Calculated properties

According to LDA, cubic YAu₂Tl (space group Fm3̄m) (at 1 GPa) has a theoretical E_gap of 0.0 eV.
At the MACE-MPA-0 (machine-learned potential) level, rhombohedral TiTaCo₃Al₃ (space group R3̄m) shows a formation energy from the elements of -0.2 eV/atom.
According to HSE06, monoclinic In₂GaAlAs₄ (space group Pm) has a theoretical minimum direct band gap of 0.869 eV.
Experimentally, unstrained GdAlO3 (Pnma) has a volume of 10.38 Å³/atom (295 K, diffraction). According to PBE, GdAlO3 (space group R-3c) (+2% uniaxial strain along [1-100]) (remark: doubtful: the cells may differ in a second way, such as a distortion that only some of them made, so their differences needn't come from the stated change) has a volume of 11 Å3/atom.